Simulation summary

| Crystal | Symmetry | Case | Functional | Remark | Result | lab value |
|---|---|---|---|---|---|---|
| hexagonal silicon dioxide (SiO$_2$) | P6$_2$22 | - | PBE | - | computed bandgap 5.96 eV | SiO2 (amorphous, fused silica): band gap 9.0 eV (298 K) |
| rhombohedral TaNb$_4$N$_5$ | R$\bar{3}$m | - | PET-OMAD-S (machine-learned potential) | - | ΔE$_f$ -1.17 eV per atom | - |
| trigonal Cd3SSeTe | P3m1 | - | SevenNet-0 (machine-learned potential) | - | mean atomic volume 30.7 Å^3/atom | - |
| Cu15Al4 | P4/mmm | +4.5% biaxial strain in the (001) plane | EAM (force field) | - | E(ε) − E(0) 15.63 meV/atom; mean biaxial stress (tension positive) 4.380 GPa | - |
| rhombohedral ScLu$_2$AlO$_6$ | R3 | - | SevenNet-l3i5 (machine-learned potential) | - | frequency of the lowest Γ-point optical mode (negative values denote imaginary frequencies) 118.4 cm^-1 | - |
| rhombohedral LAO | R$\bar{3}$c | - | HSE06@PBE | - | computed minimum direct band gap 5.991 eV | band gap 5.6 eV (single crystal, optical measurement) |
| Li3SbNi2O6 | C2/m | C2/m order with 67% unlike pairs | SCAN | - | total magnetic moment per atom 0.33 μB/atom | - |
| hexagonal CsK$_2$ | P6$_3$/mmc | biaxially strained by -1% in the (0001) plane | PBEsol | - | density of states N(E) averaged over approximately E$_F$ ± 0.4 eV 0.689 states/eV per atom; mean biaxial stress (tension positive) -0.155 GPa | - |
| tetragonal In$_3$GaTe$_4$ | I422 | biaxially strained by +3% in the (001) plane | r²SCAN | - | computed bandgap 0.49 eV | - |
| tetragonal Si$_3$C$_2$Ge | I$\bar{4}$m2 | - | PET-MAD-S 1.6 (machine-learned potential) | - | arithmetic mean of the Voigt and Reuss shear moduli 97.18 GPa; Young's modulus (Voigt–Reuss–Hill average) 243.2 GPa; second-order elastic constant C$_{11}$ 272.9 GPa; second-order elastic constant C$_{12}$ 97.20 GPa; second-order elastic constant C$_{13}$ 108.8 GPa; second-order elastic constant C$_{33}$ 294.6 GPa | - |
| Hf4NiSi | P4/mcc | - | PBE | - | ΔE$_f$ -0.51 eV per atom | - |
| lithium fluoride (LiF) | - | uniaxial [001] strain of +0.5% | PBEsol+D3 | - | E(ε) − E(0) 0.088 meV/atom; applied uniaxial stress (σ > 0 for tension) 0.712 GPa | - |
| tetragonal BST50 (BaSrTi$_2$O$_6$) | I4mm | - | PBE | doubtful: the cell's symmetry or starting geometry may have kept it from a lower structure | c lattice constant 8.199 Å; crystal density 5.373 g/cm3; avg. NN distance r$_{NN}$ 2.076 Å; d$_{min}$(Sr–first shell) 2.701 Å; distance from strontium to the furthest atom in its first coordination sphere 3.006 Å | - |
| tetragonal HfZr$_2$GeO$_8$ | P$\bar{4}$m2 | at p = 2.5 GPa | PBE | - | computed minimum direct band gap 1.056 eV | - |
| KYS2 | R-3m | +1.5% uniaxial strain along [11-20], other dimensions held | LAK | doubtful | effective mass of electrons 0.60 m_e | - |
| Ti4CN3 | Cmmm | -0.8% biaxial strain in the (010) plane | PBEsol | - | lattice parameter a 5.936 Å; unit-cell parameter b 8.485 Å; c lattice constant 2.963 Å; crystal density 5.464 g/cm3; avg. NN distance r$_{NN}$ 2.096 Å; d$_{min}$(C–first shell) 2.093 Å | - |